DFT results

When PbAg<sub>2</sub>ZrTe<sub>4</sub> (#35) is calculated with SevenNet-l3i5 (machine-learned potential) (remark: without LO-TO splitting), the highest Γ-point phonon frequency is 219 cm^-1.

We ran PBE+rVV10L on Zr3N (R-3c) (-2.25% biaxial strain in the (0001) plane, other dimensions held) (remark: doubtful: it includes the strain energy of another functional's geometry) and found that its energy relative to the unstrained structure is 37.18 meV atom⁻¹.

We ran LDA on Ag<sub>3</sub>Ga (#221) and found that its lowest zone-center optical phonon frequency (negative if imaginary) is 94.43 cm^-1.

We ran PBEsol on ZrSi5C6 (P31m) and found that its theoretical E<sub>g</sub> is 1.22 eV.

When LuNi<sub>2</sub>B<sub>2</sub>Ge (#139) is calculated with r2SCAN+rVV10, the near-Fermi-level density of states (DOS, window half-width ≈ 0.2 eV) is 0.331 states/eV per atom.

We ran PBEsol on Zn2Cd2O3S (P4/mmm) and found that its calculated density is 6.845 g/cm^3, its average nearest-neighbor distance is 2.187 Å, its length of lattice vector a is 3.332 Å, its unit-cell parameter c is 9.518 Å and its average nearest-neighbor distance at the 6-coordinate Zn site is 2.364 Å.

When SnGeSi (#44) (under biaxial strain of +0.8% in the (100) plane) is calculated with PBEsol, the average volume per atom is 25.5 Å3/atom.

When GeSi<sub>2</sub> (#156) is calculated with PBE, the average volume per atom is 21.4 Å3/atom.

When LuTaO4 (P-4m2) is calculated with r2SCAN (remark: doubtful), the CBM effective mass is 0.73 m0.

When PtAgCuAl (Pmmm) is calculated with MACE-MPA-0 (machine-learned potential), the bulk elastic modulus is 151 GPa.

We ran PBEsol on magnesium antimonide (#164) (under biaxial strain of -0.75% in the (0001) plane) and found that its average volume per atom is 25.5 Å3/atom. In the lab, unstrained Mg3Sb2 (P-3m1) shows a volume of 26.18 Å³/atom (diffraction).

We ran r2SCAN on BaP<sub>2</sub>V<sub>2</sub>O<sub>8</sub> (#147) and found that its net magnetic moment μ is 0.00 Bohr magnetons per atom.

When AgPdVF<sub>6</sub> (#159) is calculated with r2SCAN, the net magnetic moment μ is 0.00 Bohr magnetons per atom.

We ran r2SCAN on HfZr<sub>3</sub>Au<sub>6</sub>In<sub>6</sub> (#121) (under biaxial strain of -2.4% in the (001) plane) and found that its near-Fermi-level density of states (DOS, window half-width ≈ 0.4 eV) is 0.584 states/eV per atom and its mean in-plane normal stress in the tension-positive convention is -4.046 GPa.

We ran PET-MAD-S 1.6 (machine-learned potential) on GaGe<sub>11</sub> (#8) (remark: doubtful: it relaxed to a cell whose proportions differ from the given one's by over 8%; without LO-TO splitting) and found that its highest Γ-point phonon frequency is 214 cm^-1.

When Nb2CrB2 (P4/mbm) is calculated with PBE, the theoretical band gap on the k-point mesh, which may exceed the true gap (0 if below 0.1 eV) is 0.00 eV.